First-principles data

T′-phase neodymium cuprate | r²SCAN (remark: 4f moments left out) | max. atomic moment 0.48 μ_B | saturation magnetic polarisation J_s 0.00 T | magnetic energy difference ΔE = E_other − E_FM (lowest-energy other order) -44 meV per magnetic atom; vs measured: ordered moment = 1.3 μB (for Nd, 0.4 K, neutron diffraction)
MoMn3AlAs4 (P3m1) | r²SCAN+rVV10 (remark: the magnetic order is undecided) | max. atomic moment 4.24 μ_B | saturation magnetic polarisation J_s 0.78 T | abs(P(E_F)) 11 % | magnetic energy difference ΔE = E_other − E_FM (lowest-energy other order) 0.0 meV per magnetic atom
V9Fe4B2 (Cmmm) | r²SCAN | max. atomic moment 2.34 μ_B | saturation magnetic polarisation J_s 0.00 T | abs(P(E_F)) 0.00 %
FeCoAl3 (P2/m) | r²SCAN (remark: the magnetic order is undecided) | max. atomic moment 1.80 μ_B | saturation magnetic polarisation J_s 0.40 T | abs(P(E_F)) 14 % | magnetic energy difference ΔE = E_other − E_FM (lowest-energy other order) 0.0 meV per magnetic atom
ScAlNb2Te6 (Cm) | r²SCAN+rVV10 | max. atomic moment 0.56 μ_B | saturation magnetic polarisation J_s 0.02 T | magnetic energy difference ΔE = E_other − E_FM (lowest-energy other order) 11 meV per magnetic atom
FeP3O9 (Cc) | r²SCAN+U | max. atomic moment 4.11 μ_B | saturation magnetic polarisation J_s 0.00 T | magnetic energy difference ΔE = E_other − E_FM (lowest-energy other order) -4 meV per magnetic atom
Ca6TcO8 (Fm-3m) | r²SCAN | max. atomic moment 1.76 μ_B | saturation magnetic polarisation J_s 0.00 T | magnetic energy difference ΔE = E_other − E_FM (lowest-energy other order) -5 meV per magnetic atom
DyMn2Co3 (P6/mmm) | r²SCAN (remark: 4f moments left out) | max. atomic moment 3.35 μ_B | saturation magnetic polarisation J_s 1.46 T | abs(P(E_F)) 50 % | magnetic energy difference ΔE = E_other − E_FM (lowest-energy other order) 92 meV per magnetic atom
CrHfNSe2 (P21/m) | r²SCAN+rVV10 (remark: the magnetic order is undecided) | max. atomic moment 2.95 μ_B | saturation magnetic polarisation J_s 0.40 T | magnetic energy difference ΔE = E_other − E_FM (lowest-energy other order) 0.0 meV per magnetic atom
Th2Tc3Fe (C2/m) | r²SCAN | max. atomic moment 2.73 μ_B | saturation magnetic polarisation J_s 0.00 T | abs(P(E_F)) 0.00 % | magnetic energy difference ΔE = E_other − E_FM (lowest-energy other order) -13 meV per magnetic atom
monoclinic cupric fluoride | r²SCAN+rVV10 | max. atomic moment 0.74 μ_B | saturation magnetic polarisation J_s 0.00 T | magnetic energy difference ΔE = E_other − E_FM (lowest-energy other order) -25.3 meV per magnetic atom; vs measured: ordered moment = 0.75 μB (for Cu, at 1.9 K, by neutron diffraction, on a powder)
CrAgGe2 (Pbcm) | r²SCAN (remark: the magnetic order is undecided) | max. atomic moment 3.04 μ_B | saturation magnetic polarisation J_s 0.00 T | abs(P(E_F)) 0.00 %
Na3V2Mn2H12 (P-4) | r²SCAN+rVV10 (remark: the magnetic order is undecided) | max. atomic moment 3.49 μ_B | saturation magnetic polarisation J_s 0.89 T | abs(P(E_F)) 100 % | magnetic energy difference ΔE = E_other − E_FM (lowest-energy other order) 0.0 meV per magnetic atom
Mn2HfSe4 (P-3m1) | r²SCAN+rVV10 | max. atomic moment 3.97 μ_B | saturation magnetic polarisation J_s 0.00 T | magnetic energy difference ΔE = E_other − E_FM (lowest-energy other order) -381 meV per magnetic atom
BaYNiO4 (P4/nmm) | r²SCAN+U (remark: the magnetic order is undecided) | max. atomic moment 1.25 μ_B | saturation magnetic polarisation J_s 0.12 T | abs(P(E_F)) 88 % | magnetic energy difference ΔE = E_other − E_FM (lowest-energy other order) 3 meV per magnetic atom
Ni2Al2O5 (C2/m) | r²SCAN+U (remark: the magnetic order is undecided) | max. atomic moment 1.72 μ_B | saturation magnetic polarisation J_s 0.14 T | magnetic energy difference ΔE = E_other − E_FM (lowest-energy other order) -63 meV per magnetic atom
GeMoO4 (I41md) | r²SCAN+U | max. atomic moment 1.13 μ_B | saturation magnetic polarisation J_s 0.37 T | magnetic energy difference ΔE = E_other − E_FM (lowest-energy other order) 11 meV per magnetic atom
TaV2Al (P4/mmm) | r²SCAN | max. atomic moment 1.81 μ_B | saturation magnetic polarisation J_s 0.00 T | abs(P(E_F)) 0.00 % | magnetic energy difference ΔE = E_other − E_FM (lowest-energy other order) -151.5 meV per magnetic atom
MnFe5 (F-43m) | revTPSS | max. atomic moment 3.29 μ_B | saturation magnetic polarisation J_s 1.03 T | abs(P(E_F)) 21 % | magnetic energy difference ΔE = E_other − E_FM (lowest-energy other order) -32 meV per magnetic atom
CoIrO3 (Pmn21) | r²SCAN+U | max. atomic moment 2.44 μ_B | saturation magnetic polarisation J_s 0.00 T | abs(P(E_F)) 0.00 % | magnetic energy difference ΔE = E_other − E_FM (lowest-energy other order) -88 meV per magnetic atom
Mn2NiAu (I4/mmm) | r²SCAN | max. atomic moment 3.99 μ_B | saturation magnetic polarisation J_s 0.00 T | abs(P(E_F)) 0.00 % | magnetic energy difference ΔE = E_other − E_FM (lowest-energy other order) -51 meV per magnetic atom
lanthanum nickel manganite (P-1) | r²SCAN+U | max. atomic moment 2.58 μ_B | saturation magnetic polarisation J_s 0.16 T | magnetic energy difference ΔE = E_other − E_FM (lowest-energy other order) -46 meV per magnetic atom; vs measured: La2NiMnO6 (P21/c): net moment = 0.495 μB/atom (roughly, at 5 K, from the saturation magnetisation, on a polycrystal); La2NiMnO6 (double perovskite): ordered moment = 3 μB (ceramic, for Mn, neutron diffraction)
Sc2NiGa (Fm-3m) | r²SCAN | max. atomic moment 0.52 μ_B | saturation magnetic polarisation J_s 0.00 T | abs(P(E_F)) 0.00 % | magnetic energy difference ΔE = E_other − E_FM (lowest-energy other order) -11 meV per magnetic atom
Mo3BN5 (Cm) | r²SCAN (remark: the magnetic order is undecided) | max. atomic moment 0.61 μ_B | saturation magnetic polarisation J_s 0.02 T | abs(P(E_F)) 46 % | magnetic energy difference ΔE = E_other − E_FM (lowest-energy other order) 0.0 meV per magnetic atom